* Gd-Ga compound GdGa₂ in No. 191, [11̄00] axis strained uniaxially by +3%: GGA-PBEsol volume 20.8 A^3/atom [experiment: unstrained GdGa2 (P6/mmm): volume 21.30 Å³/atom (diffraction)]
* TaCr5 in Cmmm: PET-OMat-S (machine-learned potential) (remark: without LO-TO splitting) highest Γ-point phonon frequency 321 1/cm
* ZnHgSeTe in No. 156: GGA-PBEsol volume 28.3 A^3/atom
* SnPt₂STe₄Se in No. 8, +3% shear deformation between [001] and [010]: revTPSS theoretical electronic band gap 0.00 eV